{"formula": "tetragonal CNZr2", "sg": "P4/mmm", "case": "P4/mmm configuration, 22% heteroatomic pairs", "xc": "PBE", "ρ [g/cm^3]": 6.870, "average distance from each atom to its closest neighbor [Å]": 2.297, "cell parameter a [Å]": 3.289, "cell length c [Å]": 13.98}
{"formula": "tetragonal HfNbO6Pb2", "sg": "P4/mmm", "xc": "LDA", "ρ [g/cm^3]": 9.803, "average distance from each atom to its closest neighbor [Å]": 2.178, "cell parameter a [Å]": 4.043, "cell length c [Å]": 8.100, "average Nb-site bond length (6 nearest neighbors) [Å]": 2.012}
{"formula": "tetragonal CaO4Se", "sg": "I4_1/a", "xc": "PBE", "ρ [g/cm^3]": 3.903, "average distance from each atom to its closest neighbor [Å]": 1.809, "cell parameter a [Å]": 5.119, "cell length c [Å]": 11.89, "average Se-site bond length (4 nearest neighbors) [Å]": 1.678, "experiment": "density 3.93 g/cm³ (tetragonal), a = 5.048, c = 11.664 Å (synchrotron X-ray powder diffraction)"}
{"formula": "tetragonal Ir2O7Sr3", "sg": "I4/mmm", "xc": "PBEsol", "ρ [g/cm^3]": 8.006, "average distance from each atom to its closest neighbor [Å]": 2.118, "cell parameter a [Å]": 3.922, "cell length c [Å]": 20.48, "average Ir-site bond length (6 nearest neighbors) [Å]": 1.984, "experiment": "a = 3.896, c = 20.879 Å (tetragonal, Ruddlesden-Popper n = 2)"}
{"formula": "monoclinic N2TaW", "sg": "Cm", "xc": "r2SCAN", "ρ [g/cm^3]": 13.18, "average distance from each atom to its closest neighbor [Å]": 1.964, "cell parameter a [Å]": 13.34, "unit-cell edge length b [Å]": 3.040, "cell length c [Å]": 5.281, "β angle of the conventional unit cell [deg]": 112.5}
{"formula": "ZrMoC2", "sg": "R-3m", "xc": "PBE", "ρ [g/cm^3]": 7.592, "average distance from each atom to its closest neighbor [Å]": 2.238, "cell parameter a [Å]": 3.193, "cell length c [Å]": 15.70, "average Mo-site bond length (6 nearest neighbors) [Å]": 2.214}
{"formula": "orthorhombic AsGa3Sb2", "sg": "Imm2", "xc": "PBEsol", "ρ [g/cm^3]": 5.502, "average distance from each atom to its closest neighbor [Å]": 2.522, "cell parameter a [Å]": 4.226, "unit-cell edge length b [Å]": 12.66, "cell length c [Å]": 5.954, "average Sb-site bond length (4 nearest neighbors) [Å]": 2.637}
{"formula": "Cs2KInI6", "sg": "Fm-3m", "case": "-1.2% biaxial strain in the (001) plane", "xc": "r2SCAN", "ρ [g/cm^3]": 4.098, "average distance from each atom to its closest neighbor [Å]": 3.237, "shortest K nearest-neighbour distance [Å]": 3.278, "longest center-to-vertex distance in the K coordination polyhedron [Å]": 3.343, "lattice strain Δd/d_0 of the (001) planes [%]": 0.451}
{"formula": "trigonal ordered GaSe0.75S0.25", "sg": "P3m1", "xc": "PBE+D3(BJ)", "ρ [g/cm^3]": 4.804, "average distance from each atom to its closest neighbor [Å]": 2.434, "cell parameter a [Å]": 3.723, "cell length c [Å]": 15.78, "average Ga-site bond length (4 nearest neighbors) [Å]": 2.442}
{"formula": "tetragonal O6RuSr2Ti", "sg": "P4/mmm", "xc": "PBEsol", "ρ [g/cm^3]": 5.921, "average distance from each atom to its closest neighbor [Å]": 2.093, "cell parameter a [Å]": 3.874, "cell length c [Å]": 7.853, "average Sr-site bond length (12 nearest neighbors) [Å]": 2.752}
{"formula": "rhombohedral In2O3", "sg": "R-3", "xc": "PBE", "ρ [g/cm^3]": 6.619, "average distance from each atom to its closest neighbor [Å]": 2.144, "cell parameter a [Å]": 5.606, "cell length c [Å]": 15.36, "minimum In–neighbor distance d_min [Å]": 2.127, "experiment": "In2O3 (Ia-3): density 7.2 g/cm³"}
{"formula": "rock-salt CdTe", "sg": "Fm-3m", "xc": "PBEsol", "ρ [g/cm^3]": 7.352, "average distance from each atom to its closest neighbor [Å]": 3.004, "cell parameter a [Å]": 6.008, "average Cd-site bond length (6 nearest neighbors) [Å]": 3.004, "experiment": "CdTe (F-43m): density 5.85 g/cm³ (300 K)"}
{"formula": "In10GaGe", "sg": "C2", "xc": "PBE", "ρ [g/cm^3]": 6.803, "average distance from each atom to its closest neighbor [Å]": 3.254, "cell parameter a [Å]": 11.41, "unit-cell edge length b [Å]": 5.676, "cell length c [Å]": 10.19, "β angle of the conventional unit cell [deg]": 107.2}
{"formula": "cubic Cr2HgS4", "sg": "Fd-3m", "case": "-2% uniaxial deformation along [001]", "xc": "PBEsol", "ρ [g/cm^3]": 5.498, "average distance from each atom to its closest neighbor [Å]": 2.389, "shortest Cr nearest-neighbour distance [Å]": 2.372, "longest center-to-vertex distance in the Cr coordination polyhedron [Å]": 2.385, "⟨ε_⊥⟩ [%]": 0.777, "experiment": "unstrained Cr2HgS4 (spinel, Fd-3m): density 5.32 g/cm³"}
{"formula": "rhombohedral I6SbY", "sg": "R3", "xc": "PBE+D3(BJ)", "ρ [g/cm^3]": 4.928, "average distance from each atom to its closest neighbor [Å]": 3.019, "cell parameter a [Å]": 7.439, "cell length c [Å]": 20.51, "average Y-site bond length (6 nearest neighbors) [Å]": 3.018}
{"formula": "NbTiMo2", "sg": "Fm-3m", "xc": "PBEsol", "ρ [g/cm^3]": 8.752, "average distance from each atom to its closest neighbor [Å]": 2.737, "cell parameter a [Å]": 6.320, "average Ti-site bond length (8 nearest neighbors) [Å]": 2.737}
{"formula": "trigonal ordered HfS1.5Se0.5", "sg": "P3m1", "xc": "rev-vdW-DF2", "ρ [g/cm^3]": 6.402, "average distance from each atom to its closest neighbor [Å]": 2.564, "cell parameter a [Å]": 3.646, "cell length c [Å]": 11.99, "average Hf-site bond length (6 nearest neighbors) [Å]": 2.576}
{"formula": "hexagonal CuIn2O6Sn", "sg": "P-6m2", "xc": "PBEsol", "ρ [g/cm^3]": 6.736, "average distance from each atom to its closest neighbor [Å]": 2.013, "cell parameter a [Å]": 3.538, "cell length c [Å]": 11.55, "average Cu-site bond length (3 nearest neighbors) [Å]": 1.946}
{"formula": "hexagonal NbSnTe4", "sg": "P-6m2", "xc": "rev-vdW-DF2", "ρ [g/cm^3]": 6.886, "average distance from each atom to its closest neighbor [Å]": 2.952, "cell parameter a [Å]": 3.687, "cell length c [Å]": 14.79, "average Nb-site bond length (6 nearest neighbors) [Å]": 2.811}
{"formula": "CsPbBr2I", "sg": "Imma", "case": "Imma order", "xc": "PBEsol", "ρ [g/cm^3]": 4.832, "average distance from each atom to its closest neighbor [Å]": 3.229, "cell parameter a [Å]": 8.588, "unit-cell edge length b [Å]": 11.72, "cell length c [Å]": 8.564}
{"formula": "rhombohedral ordered AlP0.25As0.75", "sg": "R3m", "xc": "r2SCAN", "ρ [g/cm^3]": 3.393, "average distance from each atom to its closest neighbor [Å]": 2.422, "cell parameter a [Å]": 3.977, "cell length c [Å]": 38.98, "average Al-site bond length (4 nearest neighbors) [Å]": 2.436}
{"formula": "tetragonal F6MgRb2Zn", "sg": "P4/mmm", "xc": "PBEsol", "ρ [g/cm^3]": 4.566, "average distance from each atom to its closest neighbor [Å]": 2.202, "cell parameter a [Å]": 4.084, "cell length c [Å]": 8.169, "average Mg-site bond length (6 nearest neighbors) [Å]": 2.033}
{"formula": "MgZn3S4", "sg": "P3m1", "xc": "PBEsol", "ρ [g/cm^3]": 3.612, "average distance from each atom to its closest neighbor [Å]": 2.334, "cell parameter a [Å]": 3.832, "cell length c [Å]": 12.60, "average Mg-site bond length (4 nearest neighbors) [Å]": 2.405}
{"formula": "SnSeTe", "sg": "P-3m1", "xc": "PBE+D3(BJ)", "ρ [g/cm^3]": 6.365, "average distance from each atom to its closest neighbor [Å]": 2.872, "cell parameter a [Å]": 3.946, "cell length c [Å]": 12.59, "average Sn-site bond length (6 nearest neighbors) [Å]": 3.005}
{"formula": "La3AgSnS7", "sg": "P63", "xc": "r2SCAN", "ρ [g/cm^3]": 5.015, "average distance from each atom to its closest neighbor [Å]": 2.546, "cell parameter a [Å]": 10.48, "cell length c [Å]": 6.046, "average Sn-site bond length (4 nearest neighbors) [Å]": 2.394, "experiment": "density 5.158 g/cm³ (hexagonal, X-ray density), a = 10.378, c = 5.99 Å (hexagonal)"}
{"formula": "rhombohedral AlLuO3", "sg": "R3m", "xc": "PBE", "ρ [g/cm^3]": 7.114, "average distance from each atom to its closest neighbor [Å]": 1.942, "cell parameter a [Å]": 3.383, "cell length c [Å]": 17.66, "average Lu-site bond length (6 nearest neighbors) [Å]": 2.236, "experiment": "AlLuO3 (perovskite, Pnma): density 8.34 g/cm³ (single crystal)"}
{"formula": "tetragonal Ru2Si2Y", "sg": "I4/mmm", "xc": "PBEsol", "ρ [g/cm^3]": 7.090, "average distance from each atom to its closest neighbor [Å]": 2.515, "cell parameter a [Å]": 4.137, "cell length c [Å]": 9.504, "average Ru-site bond length (4 nearest neighbors) [Å]": 2.356, "experiment": "a = 4.158, c = 9.546 Å (ThCr2Si2-type body-centered tetragonal, quoted experimental structure)"}
{"formula": "tetragonal Al2NbNi4Ti", "sg": "P4/mmm", "xc": "PBE", "ρ [g/cm^3]": 6.781, "average distance from each atom to its closest neighbor [Å]": 2.570, "cell parameter a [Å]": 4.194, "cell length c [Å]": 5.980, "average Ni-site bond length (8 nearest neighbors) [Å]": 2.575}
{"formula": "rhombohedral ordered In0.5Al0.5Bi", "sg": "R-3m", "xc": "PBEsol", "ρ [g/cm^3]": 8.374, "average distance from each atom to its closest neighbor [Å]": 2.978, "cell parameter a [Å]": 4.231, "cell length c [Å]": 21.48, "average Bi-site bond length (6 nearest neighbors) [Å]": 3.032}
{"formula": "tetragonal ordered Sn0.5Si0.5S2", "sg": "I-4", "xc": "PBEsol", "ρ [g/cm^3]": 3.100, "average distance from each atom to its closest neighbor [Å]": 2.179, "cell parameter a [Å]": 5.668, "cell length c [Å]": 9.170, "average Sn-site bond length (4 nearest neighbors) [Å]": 2.424}
{"formula": "BaCaHf2O6", "sg": "P4/mmm", "xc": "PBEsol", "ρ [g/cm^3]": 7.552, "average distance from each atom to its closest neighbor [Å]": 2.209, "cell parameter a [Å]": 4.108, "cell length c [Å]": 8.213, "average Ca-site bond length (12 nearest neighbors) [Å]": 2.865}
{"formula": "HfSi2C3", "sg": "P3m1", "xc": "PBEsol", "ρ [g/cm^3]": 6.175, "average distance from each atom to its closest neighbor [Å]": 1.936, "cell parameter a [Å]": 3.217, "cell length c [Å]": 8.123, "average Hf-site bond length (4 nearest neighbors) [Å]": 2.115}